At the PBE level, trigonal GaY₃N₄ in P3m1, #156 shows a mean atomic volume of 16.6 A^3/atom. At the PBEsol level, CsKPdF6 in F-43m shows a mean atomic volume of 18.2 A^3/atom. According to PBE+D3(BJ), cubic BiI in F4̄3m, #216 has a mean atomic volume of 51.3 A^3/atom. In experiments on BiI (C2/m), the volume is 39.78 Å³/atom (diffraction). According to PET-OMAD-S (machine-learned potential), monoclinic GaIn₂BN₄ in Cm, #8 (at 6 GPa) has a mean atomic volume of 11.5 A^3/atom. At the PBEsol level, trigonal AgSbSe₂ in P3m1, #156 shows a mean atomic volume of 28.9 A^3/atom. According to PET-OMAD-S (machine-learned potential), Hg3S2Te in P3m1 has a mean atomic volume of 28.2 A^3/atom. According to PBEsol, ScIn3N4 in Pm-3m (-1.5% biaxial strain in the (001) plane) has a mean atomic volume of 12.1 A^3/atom. According to PET-OMAD-S (machine-learned potential), orthorhombic AuCuCd₂Pb₂ in F222, #22 (-1.5% uniaxial strain along [001]) has a mean atomic volume of 21.7 A^3/atom. At the r2SCAN level, monoclinic S in C2/m, #12 shows a mean atomic volume of 19.7 A^3/atom. Measurements on S (Fddd) find a volume of 25.52 Å³/atom (diffraction). According to PBEsol, Zn2As2O7 in C2/m has a mean atomic volume of 11.9 A^3/atom. Measurements on Zn2As2O7 (C2/c) find a volume of 12.13 Å³/atom (240 K, diffraction). According to PBEsol, tetragonal KCdSb in P4/nmm, #129 (+0.75% uniaxial strain along [110]) has a mean atomic volume of 31.2 A^3/atom. At the LDA level, Tl in P63/mmc shows a mean atomic volume of 27.1 A^3/atom. As measured, it has a volume of 28.57 Å³/atom (297 K, diffraction). At the PBE+D3(BJ) level, hexagonal MoSSe in P6̄m2, #187 shows a mean atomic volume of 18.4 A^3/atom. According to PET-OMat-S (machine-learned potential), CdZnO2 in R3m (+1% biaxial strain in the (0001) plane) has a mean atomic volume of 14.8 A^3/atom. At the PBEsol level, rhombohedral ordered Hf₀.₈Zr₀.₂N in R3̄m, #166 shows a mean atomic volume of 11.4 A^3/atom. At the LDA level, LiPbAlBi2 in Pmmm (+1.2% biaxial strain in the (001) plane) shows a mean atomic volume of 30.2 A^3/atom.